DFT results

formula & symmetry & case & method & remark & cell volume per atom [A^3/atom] & lab value \\
\hline
YAlGa2N4 & R3m & - & PET-MAD-S 1.6 (machine-learned potential) & - & 10.4 & - \\
GaAl3S4 & I-42m & at 2.5 GPa & MACE-MPA-0 (machine-learned potential) & - & 20.3 & - \\
B2 AuZn & - & - & PBEsol & - & 15.3 & volume = 16.23 Å³/atom (diffraction) \\
Al2GaBNP3 & Amm2 & - & SevenNet-0 (machine-learned potential) & - & 15.9 & - \\
Nb4AsP3 & Cm & +1% biaxial strain in the (001) plane & MACE-MPA-0 (machine-learned potential) & - & 16.2 & - \\
Nd6Mn4Pt12Pd & I4/mmm & - & PBE & - & 20.0 & - \\
HfNbSe2Te2 & P3m1 & - & rev-vdW-DF2 & - & 26.5 & - \\
TaNbCN & P3m1 & - & LDA & - & 10.9 & - \\
ZrSe2 (zirconium diselenide) & P-3m1 & -3% uniaxial strain along [11-20] & GFN1-xTB (tight binding) & doubtful: it relaxed to a cell whose proportions differ from the given one's by over 8% & 24.1 & - \\
Cs2NaSbCl6 double perovskite & Fm-3m & - & LAK & - & 30.9 & - \\
Si3As3N & P63/m & - & PBEsol & - & 20.2 & - \\
K2Sb2TiS6 & P-3 & - & PBEsol & - & 25.2 & - \\